{"formula": "TaSn4S9Se", "sg": "P3m1", "xc": "PBE+D3(BJ)", "enthalpy of formation [eV/atom]": -0.60}
{"formula": "Sr2HfPbO6", "sg": "P4/mmm", "xc": "revPBE", "remark": "doubtful: it includes the strain energy of another functional's geometry", "enthalpy of formation [eV/atom]": -2.38}
{"formula": "Nb2Mo2SSe7", "sg": "P3m1", "xc": "rev-vdW-DF2", "enthalpy of formation [eV/atom]": -0.81}
{"formula": "InGaS2", "sg": "P-6m2", "xc": "PET-OMAD-S (machine-learned potential)", "remark": "doubtful: it includes the strain energy of another functional's geometry", "enthalpy of formation [eV/atom]": -0.57}
{"formula": "V6As3P", "sg": "Cmc21", "xc": "DFT-PBE", "enthalpy of formation [eV/atom]": -0.50}
{"formula": "L12 Nb3Si", "xc": "DFT-PBE", "enthalpy of formation [eV/atom]": -0.25}
{"formula": "Ba2Si", "sg": "Pnma", "xc": "PET-OMAD-S (machine-learned potential)", "enthalpy of formation [eV/atom]": -0.35, "measured": "formation enthalpy -107 kJ/mol (powder, Knudsen effusion vapour pressures)"}
{"formula": "Cd6S3Se2Te", "sg": "Cm", "xc": "PET-OMAD-S (machine-learned potential)", "enthalpy of formation [eV/atom]": -0.55}
{"formula": "HfTiNb2N4", "sg": "Pmm2", "xc": "SCAN", "remark": "doubtful: it includes the strain energy of another functional's geometry", "enthalpy of formation [eV/atom]": -1.52}
{"formula": "Cu2TeSe", "sg": "P-6m2", "xc": "DFT-PBEsol", "enthalpy of formation [eV/atom]": -0.02}
{"formula": "GeSiC2", "sg": "P-4m2", "xc": "DFT (LDA)", "enthalpy of formation [eV/atom]": 0.07}
{"formula": "Ba2TaTiO6", "sg": "P4/mmm", "xc": "DFT-PBEsol", "enthalpy of formation [eV/atom]": -3.18}
{"formula": "CdPbSeTe", "sg": "P3m1", "xc": "MACE-MPA-0 (machine-learned potential)", "enthalpy of formation [eV/atom]": -0.41}
{"formula": "WC-type NbN", "xc": "SCAN", "remark": "doubtful: it includes the strain energy of another functional's geometry", "enthalpy of formation [eV/atom]": -1.36, "measured": "NbN (phase not stated): formation enthalpy -59 kcal/mol (298 K)"}
{"formula": "ReWS2Se2", "sg": "P3m1", "xc": "PBE+D3(BJ)", "enthalpy of formation [eV/atom]": -0.50}
{"formula": "InBPAs", "sg": "Pmm2", "xc": "DFT-r2SCAN", "enthalpy of formation [eV/atom]": 0.04}